HfTiSe6, sheet | HSE06 (remark: doubtful) | ionization energy: 5.45 eV
Lu3NTe3 (space group P-62m) | HSE06 | calculated band gap: 0.67 eV
NbPtTe4 (space group P2/m), in the VPtTe4 lattice | PBE+D3(BJ) | avg. NN distance rNN: 2.717 angstrom | Nb-site bond length averaged over the 6 nearest neighbours: 2.769 angstrom
trimagnesium diphosphide (space group P-3m1), (0001) in-plane biaxial strain of +1% | PET-OMat-S (machine-learned potential) | strain energy per atom: 1.742 meV atom⁻¹ | ⟨σ∥⟩ (tension positive): 1.396 GPa
CuMg4P3 (space group P-6m2), at 1 GPa | PBEsol | mean atomic volume: 18.1 Å3/atom
Co5AgCu2 (space group Pm) | EAM (force field) | lowest optical phonon frequency at Γ (imaginary shown as negative): 90.95 cm^-1
HfZrO4 (space group P21/c) | SevenNet-l3i5+D3(BJ) (machine-learned potential) | modulus of rigidity (Hill average): 89.92 GPa | Young's modulus (Voigt–Reuss–Hill average): 236.1 GPa | structural energy difference relative to the Pmmn form: 16.91 meV atom⁻¹ | Poisson's ratio from the Hill-averaged bulk and shear moduli: 0.313 | longitudinal sound speed in the polycrystalline material: 6.780 km/s | speed of sound (shear waves, polycrystal): 3.537 km/s
B4 magnesia | PBE | mean atomic volume: 12.2 Å3/atom; vs lab value: MgO (Fm-3m): volume 9.35 Å³/atom (300 K, diffraction)
PbSnSe3, sheet, -1.2% uniaxial strain in its plane, at right angles to a shortest lattice vector | rev-vdW-DF2 | density of electronic states g(E) within roughly 0.2 eV on either side of the Fermi level: 0.364 states/eV per atom | strain energy per atom: 0.723 meV atom⁻¹ | uniaxial membrane stress (negative in compression): -0.615 N/m
La2ScAlO6 (space group P4/mmm) | CHGNet 0.3.0 (machine-learned potential) | mean atomic volume: 12.4 Å3/atom
MgZn3O4 (space group Pmm2), (001) in-plane biaxial strain of -0.75% | HSE06@PBE | calculated minimum direct energy gap: 2.894 eV; vs lab value: MgZn3O4 (alloy, P63mc): band gap 3.83 eV (film, optical absorption)
Ba3TaTi2O9 (space group P4/mmm), P = 9 GPa | PBEsol | calculated band gap: 0.00 eV
PtIn4 (space group Im-3m) | SevenNet-0 (machine-learned potential) | formation enthalpy: -0.22 eV/atom
gallium(III) phosphide (space group F-43m), in the GaAs lattice | PET-OMat-S+D3(BJ) (machine-learned potential) | bulk modulus B0: 43 GPa; vs lab value: unstrained GaP (F-43m): bulk modulus 91.43 GPa
In5B2Sb7 (space group R3m) | MACE-MPA-0 (machine-learned potential) | mean atomic volume: 31.0 Å3/atom
LaB2C2 (space group P4/mbm), [110] axis strained uniaxially by +0.5% | PBEsol | mean atomic volume: 11.4 Å3/atom; vs lab value: unstrained LaB2C2 (P4/mbm): volume 11.55 Å³/atom (diffraction)